First-principles data

## RuPtNi₂Si₄ (Pm), uniaxial [100] strain of -1.5%
PET-MAD-S 1.6 (machine-learned potential) results
elastic strain energy: 1.256 meV atom⁻¹
uniaxial stress (+ tensile, − compressive): -2.134 GPa

## 4H-germanium (P6₃/mmc)
DFT-PBE results
atomic volume: 24 Å^3/atom
measured: Ge (Fd-3m): volume 22.63 Å³/atom (diffraction)

## CdHgTe₂ (P3m1)
PBEsol+D3(BJ) results
atomic volume: 34 Å^3/atom

## TiNiSi₄ (Amm2)
DFT (LDA) results
electronic DOS in a window of about ±0.2 eV centered on the Fermi energy: 0.557 states/eV per atom

## Cr3CuZn4 (Im-3m)
DFT-PBE results
theoretical bandgap: 0.0 eV

## PtNiAuZn (F4̄3m)
PET-OMat-S (machine-learned potential) results
atomic volume: 14 Å^3/atom

## ScSnSbS4, sheet
WC results
remark: doubtful
IP: 5.3 eV

## trigonal barium silicide
PET-MAD-S 1.6 (machine-learned potential) results
remark: without LO-TO splitting
highest phonon wavenumber at q = 0 (without LO–TO splitting): 415 cm⁻¹
measured: BaSi2 (orthorhombic, Pnma): highest zone-centre phonon 486 cm⁻¹ (film, Raman microscopy)

## hafnium zirconate (HfZrO₄) (Pc)
SCAN results
remark: doubtful
conduction-band effective mass: 2.19 m_e

## Ca₂TiMnO₆ (Fm3̄m), in the unit cell of Sr₂TiMnO₆
DFT-PBE results
conduction-band effective mass: 0.55 m_e

## Ga₂AlN₃ (I4̄m2)
DFT (LDA) results
Voigt–Reuss–Hill shear modulus: 115.1 GPa
VRH-averaged elastic modulus E: 289.7 GPa
elastic stiffness coefficient c11: 390.5 GPa
elastic stiffness coefficient c12: 56.41 GPa
elastic stiffness coefficient c13: 155.8 GPa

## Cu₂ZnO₄ (I4₁/amd), (110) plane strained biaxially by +2%, remaining dimensions unchanged
CHGNet 0.3.0 (machine-learned potential) results
elastic strain energy: 2.611 meV atom⁻¹
average in-plane stress (tensile positive): 1.951 GPa